Simulation summary

TaPd (space group P4/nmm) by r²SCAN -> enthalpy of formation -0.38 eV atom⁻¹
CSe2TaV (space group P3m1) by BEEF-vdW -> lowest zone-center optical phonon frequency (negative if imaginary) 101.4 cm-1
Al2InP3 (space group Immm), keeping the GaAl2P3 lattice by HSE03 -> density of electronic states g(E) within roughly 0.2 eV on either side of the Fermi level 0.331 states/eV per atom
Ba2Br2HgOS (space group Cm) by r²SCAN -> average volume per atom 31.2 Å³/atom
Li2O3Te (space group P321) by GGA-PBEsol -> electron effective mass m* 1.30 m_e
ordered LaYP0.5Sb0.5Bi (space group P2/m), biaxial ε∥ = +2.4%, (100) plane by MS-PBEl -> calculated bandgap 0.00 eV
MgO8S2Sr (space group P-3m1) by GGA-PBEsol -> electron effective mass m* 0.52 m_e
Ta3ZrW2 (space group P4/mmm) by HSE -> density of electronic states g(E) within roughly 0.2 eV on either side of the Fermi level 0.796 states/eV per atom
Ti (space group Fddd) by r²SCAN -> density of electronic states g(E) within roughly 0.2 eV on either side of the Fermi level 1.922 states/eV per atom, average vF 2.379 10⁵ m/s
NbAu2 (space group P6/mmm), at 12 GPa by PET-OMAD-S (machine-learned potential) -> lowest zone-center optical phonon frequency (negative if imaginary) 47.53 cm-1
β-Mo2N by vdW-DF-cx -> average volume per atom 11.9 Å³/atom; vs experiment: volume = 11.76 Å³/atom (diffraction)
AgS2Y (space group P3m1) by LDA -> directionally averaged hole effective mass (harmonic mean) 0.532 m_e
Al3Au4Ca (space group P4/mmm) by HISS+SOC -> calculated bandgap 0.00 eV
HfS6TiZr (space group Cm), under uniaxial strain of -1.2% in the [010] direction by rVV10 -> average volume per atom 21.7 Å³/atom
AlAsPY (space group P3m1) by r²SCAN -> crystallographic density Dx 3.423 g/cm³, avg. NN distance rNN 2.498 Å, lattice parameter along the a axis 4.193 Å, unit cell dimension c 14.13 Å, mean distance between the yttrium site and the 4 closest atoms 2.707 Å
F6NbZn (space group P312), pressurized to 15 GPa by r²SCAN -> lattice parameter along the a axis 4.620 Å, unit cell dimension c 4.662 Å, crystallographic density Dx 5.245 g/cm³, avg. NN distance rNN 1.954 Å, minimum distance from Nb to its nearest neighbors 1.954 Å, longest Nb bond length in the first coordination shell 1.954 Å